DFT results

crystal	symmetry	case	functional	remark	atomic volume [A^3/atom]	experimental value
Sn3Si2	R3m, rhombohedral	-0.8% uniaxial strain along [11-20]	GGA-PBEsol	-	28.3	-
NiGe4	P3121, trigonal	+1% biaxial strain in the (0001) plane	SevenNet-0 (machine-learned potential)	-	17.4	-
SrCaS2O8	R-3, rhombohedral	+0.8% uniaxial strain along [0001]	GGA-PBEsol	-	12.8	-
Ni3Au2Zn3	P-4m2, tetragonal	-0.75% uniaxial strain along [001]	r²SCAN	-	13.2	-
β1-Cu3Al	Fm-3m, cubic	+0.75% biaxial strain in the (110) plane	EAM (force field)	-	11.3	-
Nb3Pt4	I4/mmm, tetragonal	-	SG4	-	16.2	-
MgLaPd	C2/m, monoclinic	at 2 GPa	GGA-PBEsol	-	23.3	-
Mg2ZnAs2	Ibam, orthorhombic	-3% uniaxial strain along [001]	TM	-	19.0	-
C28H24N2O4Se4	P-1	-	r2SCAN+rVV10	-	10.4	-
ScPd2Li	Fm-3m, cubic	-	GGA-PBEsol	-	15.4	-
C18H8N4O2	C2/m	+1% uniaxial strain along [100]	r2SCAN+D3(BJ)-ATM	-	9.7	unstrained C18H8N4O2 (C2/m): volume 10.04 Å³/atom (296 K, diffraction)
CoPt6In	P4/mmm, tetragonal	-0.5% biaxial strain in the (001) plane	GGA-PBEsol	not the ground state	15.0	-
NaGaCl3Br	Cc, monoclinic	-	GGA-PBEsol	-	29.6	-
Hf4CN	I-4m2, tetragonal	-	r²SCAN	-	15.9	-
CrAu6In	P4/mmm, tetragonal	no spin	r²SCAN	-	17.5	-
Pd8SbP2	C2/m, monoclinic	-1.5% biaxial strain in the (100) plane	r²SCAN	-	15.2	-